Computed values

| Formula | Symmetry | Case | Theory | Remark | Result | experiment |
|---|---|---|---|---|---|---|
| GaAs | - | under +1.5% shear between [110] and [001] | mBJ | - | hole mass (harmonic mean over directions) 0.186 m_e | unstrained GaAs (F-43m): hole mass = 0.5 m_e (averaged) |
| Ti | Fm-3m | +1.6% biaxial strain in the (111) plane, other dimensions held | PBEsol | - | resistivity at 300 K 40 μΩ cm | unstrained Ti (P63/mmc): resistivity = 41.7 μΩ cm (298 K) |
| trigonal Rb2PtC2 | P-3m1 | - | PBE | - | computed band gap 1.1 eV | - |
| Cu2Al3 | P-3m1 | - | PBEsol | - | density of states within about 0.2 eV of the Fermi level 0.246 states/eV per atom; Drude plasma energy (mean over directions) 6.171 eV; Drude plasma energy (in the basal plane) 6.371 eV; Drude plasma energy (along c) 5.751 eV; resistivity times mean free path, ρλ (mean over directions) 13.05 10⁻¹⁶ Ω m²; resistivity times mean free path, ρλ (in the basal plane) 12.47 10⁻¹⁶ Ω m² | - |
| trigonal Hf2VN3 | P-3m1 | - | PET-MAD-S 1.6 (machine-learned potential) | - | volume 11 Å³/atom | - |
| tetragonal Ca2MoWO8 | I-4 | - | PBEsol | - | volume 13 Å³/atom | - |
| tetragonal KLiSe | P4/nmm | under biaxial strain of -0.75% in the (110) plane | PBEsol | without LO-TO splitting | highest zone-center phonon 378 cm-1 | - |
| Heusler TiCu2Al | - | - | PBEsol | without LO-TO splitting | highest zone-center phonon 294 cm-1 | - |
| w-BAs | - | - | LDA | - | volume 13 Å³/atom | BAs (F-43m): volume = 13.63 Å³/atom (diffraction) |
| Heusler LuCu2In | Fm-3m | - | PBEsol | - | bulk modulus 104 GPa | - |
| tetragonal Ca2ZnN2 | I4/mmm | under biaxial strain of +0.8% in the (001) plane | PBEsol | - | lowest optical phonon at the zone centre (negative if imaginary) 158.6 cm⁻¹; mean lattice thermal conductivity at 300 K 10.00 W/(m K); lattice thermal conductivity across the c axis at 300 K 8.421 W/(m K); lattice thermal conductivity along the c axis at 300 K 13.16 W/(m K); mean lattice thermal conductivity at 300 K with a single isotope of each element 10.61 W/(m K) | - |
| tetragonal HfSnTiN3 | I4mm | - | PET-OMat-S (machine-learned potential) | - | elastic constant C44 67.05 GPa; Poisson's ratio (Hill average) 0.245; longitudinal speed of sound in a polycrystal 5.508 km/s; transverse speed of sound in a polycrystal 3.200 km/s; elastic Debye temperature 462.3 K | - |